Simulation summary

| formula | space group | functional | remark | result | measured |
|---|---|---|---|---|---|
| B1 Li1 O3 Sr1 | P2_1/c, monoclinic | optB86b-vdW | - | length of lattice vector a 6.435 Å; b 6.731 Å; unit-cell edge length c 7.658 Å; crystallographic angle β 122.23 ° | a = 6.476, b = 6.684 Å (diffraction, on the paper's own axes) |
| Sr2YbNbO6 | P21/c | r2SCAN+D4 | - | length of lattice vector a 5.776 Å; b 5.822 Å; unit-cell edge length c 9.992 Å; crystallographic angle β 125.10 ° | a = 5.79, b = 5.817 Å (295 K, neutron powder diffraction, on the paper's own axes) |
| A15 vanadium-gallium | Pm-3n, cubic | vdW-DF2 | - | length of lattice vector a 4.866 Å | a = 4.816 Å (A15) |
| wurtzite ZnO | P63mc | PBE0 | - | length of lattice vector a 3.248 Å; unit-cell edge length c 5.221 Å | a = 3.249, c = 5.207 Å (wurtzite, 298 K, natural zincite) |
| strontium boride | Pm-3m, cubic | HSE06 | - | length of lattice vector a 4.183 Å | a = 4.193 Å |
| neodymium ferrite | Pnma, orthorhombic | optB88-vdW | - | length of lattice vector a 5.667 Å; b 7.771 Å; unit-cell edge length c 5.446 Å | a = 5.584, b = 7.764, c = 5.453 Å (powder XRD, on the paper's own axes) |
| CuSCN | Pbca | r2SCAN-L | - | length of lattice vector a 6.589 Å; b 11.004 Å; unit-cell edge length c 7.186 Å | a = 6.662, b = 10.994, c = 7.224 Å (diffraction, on the paper's own axes) |
| scheelite-type lead tungsten oxide | I4_1/a, tetragonal | vdW-DF-cx | - | length of lattice vector a 5.466 Å; unit-cell edge length c 11.991 Å | a = 5.462, c = 12.048 Å (PbWO4-I, scheelite type) |
| rutile zinc(II) fluoride | - | PBE0 | - | length of lattice vector a 4.736 Å; unit-cell edge length c 3.141 Å | a = 4.703, c = 3.134 Å (rutile) |
| orthorhombic lanthanum indium oxide | - | r²SCAN | - | length of lattice vector a 5.956 Å; b 8.255 Å; unit-cell edge length c 5.742 Å | a = 5.933, b = 8.22, c = 5.712 Å (powder XRD, on the paper's own axes) |
| hexaboron monoxide | R-3m, rhombohedral | r²SCAN | - | length of lattice vector a 5.372 Å; unit-cell edge length c 12.280 Å | a = 5.385, c = 12.32 Å (rhombohedral, alpha-boron related, hexagonal setting, powder X-ray diffraction) |
| zinc-blende copper monoiodide | - | vdW-DF-cx | - | length of lattice vector a 5.982 Å | a = 6.05 Å (zincblende, 298 K) |
| barringerite (diiron phosphide) | - | r2SCAN+D4 | - | length of lattice vector a 5.768 Å; unit-cell edge length c 3.392 Å | a = 5.868, c = 3.457 Å (powder X-ray diffraction) |
| TaCl4 | C2/m | r2SCAN-L | - | length of lattice vector a 12.133 Å; b 6.776 Å; unit-cell edge length c 8.339 Å; crystallographic angle β 131.40 ° | a = 11.898, b = 6.775, c = 8.145 Å (diffraction cell quoted from ICSD 402406, on the paper's own axes) |
| Sr(N3)2 | Fddd | B3LYP | - | length of lattice vector a 6.168 Å; b 11.643 Å; unit-cell edge length c 12.217 Å | a = 6.12, b = 11.546, c = 11.826 Å (single crystal, single-crystal X-ray diffraction, on the paper's own axes) |
| AuCu3-type LaPd3 | - | RPBE | - | length of lattice vector a 4.275 Å | a = 4.225 Å (diffraction) |
| zero-dimensional perovskite tetracesium lead hexabromide | - | HSE06 | - | length of lattice vector a 13.975 Å; unit-cell edge length c 17.479 Å | a = 13.719, c = 17.308 Å (trigonal zero-dimensional halide, powder, 298 K, hexagonal setting, synchrotron XRD) |
| chromium dichloride | Pnnm, orthorhombic | revPBE | it relaxed far from the starting structure | length of lattice vector a 8.031 Å; b 9.688 Å; unit-cell edge length c 3.409 Å | a = 6.624, b = 5.974, c = 3.488 Å (X-ray powder diffraction, on the paper's own axes) |
| BaTm2ZnO5 | Pnma | HSEsol | - | length of lattice vector a 12.053 Å; b 5.584 Å; unit-cell edge length c 6.908 Å | a = 12.255, b = 5.678, c = 7.019 Å (diffraction, on the paper's own axes) |
| half-Heusler LuPtBi | - | PBE0 | - | length of lattice vector a 6.619 Å | a = 6.586 Å (295 K, powder X-ray diffraction refinement) |
| barium ruthenium oxide (Ba4Ru3O10) | Cmce, orthorhombic | PBE | - | length of lattice vector a 5.808 Å; b 13.323 Å; unit-cell edge length c 13.228 Å | a = 5.782, b = 13.279, c = 13.088 Å (300 K, neutron powder diffraction, on the paper's own axes) |
| CsCl-type CsBr | Pm-3m | rev-vdW-DF2 | - | length of lattice vector a 4.272 Å | a = 4.29 Å (CsCl type (B2), 298 K) |
| PdIn | Pm-3m | PBE | - | length of lattice vector a 3.305 Å | a = 3.249 Å (B2) |
| Ba3 Mg1 O9 Sb2 | P6_3/mmc, hexagonal | LDA | - | length of lattice vector a 5.763 Å; unit-cell edge length c 14.273 Å | a = 5.844, c = 14.409 Å (diffraction) |